Computed values

crystal	space group	system	theory	remark	result	observed
Ti2Rh4SiGe	Cmmm, no. 65	-	SevenNet-0 (machine-learned potential)	-	highest zone-centre vibration of the computed cell 259.3 cm⁻¹	-
Mg2Cd2ZnTe5	Imm2, no. 44	-	DFT (PBEsol)	without LO-TO splitting	highest zone-center phonon 285 cm⁻¹	-
ScHf2N3	P-3m1	-	hybrid DFT (HSE06)	-	formation energy -1.92 eV per atom	-
AlB2-type MnB2	P6/mmm, no. 191	-	r²SCAN+SOC	-	magnetic moment 0.00 μB per atom	saturation moment per atom 0.0833 μB (AlB2 type, bulk magnetic measurements)
2H-WS2	P6_3/mmc, no. 194	+2.25% uniaxial strain along [11-20]	rev-vdW-DF2	-	energy relative to the unstrained cell 5.975 meV/atom; uniaxial stress, positive in tension 4.731 GPa	-
MgLi2SnTe4	I-4, no. 82	at 1 GPa	hybrid DFT (HSE06)	-	computed smallest direct gap 2.240 eV	-
H	Pa-3, no. 205	at 1 GPa	vdW-DF	-	volume 9.6 Å³ per atom	-
Mg2B	P-3m1	-	DFT (r2SCAN)	-	phonon-limited resistivity at 300 K 6.2 μΩ cm	-
Ca4Pt	P2/m, no. 10	-	PET-OMat-S (machine-learned potential)	-	lowest optical phonon at the zone centre (negative if imaginary) 66.09 cm⁻¹	-
BeInAlSeS3	P1	-	DFT (r2SCAN)	-	volume 21.8 Å³ per atom	-
CdGaAlSeS2Te	P1, no. 1	-	PET-OMat-S+D3(BJ) (machine-learned potential)	-	bulk modulus 38 GPa	-
HfTi2ZrO8	Imm2, no. 44	-	hybrid DFT (HSE06)	-	formation energy -3.43 eV per atom	-
Pt2CuAs	Fm-3m, no. 225	-	DFT (PBEsol)	without LO-TO splitting	highest zone-center phonon 178 cm⁻¹	-
MgZnCd2STe3	Pm, no. 6	-	DFT (r2SCAN)	-	volume 30.4 Å³ per atom	-
FePd3	R-3m, no. 166	-	DFT (r2SCAN)	-	magnetic moment 1.11 μB per atom	FePd3 (Pm-3m): net moment 1.1 μB/atom (reduced to 0 K, by magnetic induction measurements)
Sr2SnO2SeS	Cm	+0.5% biaxial strain in the (100) plane	DFT (r2SCAN)	-	computed smallest direct gap 2.627 eV	-
SrYAuSTe2	Cmcm	-	DFT (PBEsol)	doubtful	mean electronic relative permittivity 10.54; long-wavelength refractive index (mean over directions) 3.247	-
K3Ag3Sb2	R-3m	-	DFT (r2SCAN)	-	electron effective mass 0.29 electron masses	-
KSc2FeO6	R-3	on the lattice of KLa2FeO6	DFT (r2SCAN)	-	magnetic moment 0.30 μB per atom	-
NaSrSeCl	R3m, no. 160	-	DFT (PBEsol)	-	electron effective mass 0.31 electron masses	-
Ga3AlN3P	P3m1, no. 156	-	DFT (PBEsol)	-	lowest optical phonon at the zone centre (negative if imaginary) 81.07 cm⁻¹	-
VW2	I4/mmm	-	DFT (r2SCAN)	-	volume 14.9 Å³ per atom	-
SrPbCu2O2Te2	P3m1	-	rVV10	without LO-TO splitting	highest zone-center phonon 469 cm⁻¹	-
HgMg4Se4Te	Imm2	-	DFT (PBEsol)	-	elastic Debye temperature 195.5 K	-